Within SevenNet-l3i5 (machine-learned potential), rhombohedral AlTiPr2O6 [R-3] (-1% axial strain in the [0001] direction) is found to have an energy relative to the unstrained cell of 0.734 meV/atom and a uniaxial stress, positive in tension of -2.049 GPa.

Mn2IrCoGe2 [P-6m2] (+2% biaxial strain in the (0001) plane, other dimensions held) was studied in DFT-PBEsol, where its net magnetic moment equals 1.07 μB per atom.

trigonal AlGaInP3 [P3m1] was studied in DFT-r2SCAN, where its volume equals 22.1 Å³ per atom.

Within DFT-PBEsol, CuPt-ordered In2SbAs [R3m] (-1.2% biaxial strain in the (0001) plane) is found to have an energy relative to the unstrained cell of 2.795 meV/atom and a mean in-plane stress, positive in tension of -1.211 GPa.

Within DFT (LDA), NiWO4 [P2/c] (no spin) (remark: doubtful: it includes the strain energy of another functional's geometry) is found to have an energy relative to the ferromagnetic start of 222.2 meV per Ni atom.

cubic RuTe2 (ruthenium ditelluride) [Pa-3] was studied in DFT-PBEsol, where its lowest optical phonon at the zone centre (negative if imaginary) equals 100.9 cm⁻¹.

trigonal Sc2O3 (scandia) [P-3m1] was studied in DFT-PBE, where its static dielectric constant equals 30.7. Experiment gives Sc2O3 (phase not stated) a static permittivity of 14 (single crystal, 298 K, 50 Hz to 50 kHz).

Al2PAs [R3m] was studied in DFT (LDA) (remark: without LO-TO splitting), where its highest zone-center phonon frequency equals 424 cm⁻¹.

trigonal SrGeCO [P3m1] (constrained to the SrSnCO lattice) was studied in DFT-PBEsol, where its lowest optical phonon at the zone centre (negative if imaginary) equals 102.9 cm⁻¹.

cubic NbZrSrBaO6 [F-43m] ((110) biaxial strain, ε = +1.6%) was studied in PET-OMat-S (machine-learned potential), where its energy relative to the unstrained cell equals 5.915 meV/atom and its mean in-plane stress, positive in tension equals 4.043 GPa.

Within DFT-PBE, cubic Ge3N4 (germanium nitride) [I-43d] (remark: without LO-TO splitting) is found to have a highest zone-center phonon frequency of 808 cm⁻¹. Measurements on Ge3N4 (Fd-3m) find a highest zone-centre phonon of 856 cm⁻¹ (powder, Raman spectroscopy).

Within DFT (LDA), orthorhombic AlB3P4 [Imm2] is found to have a volume of 16.9 Å³ per atom.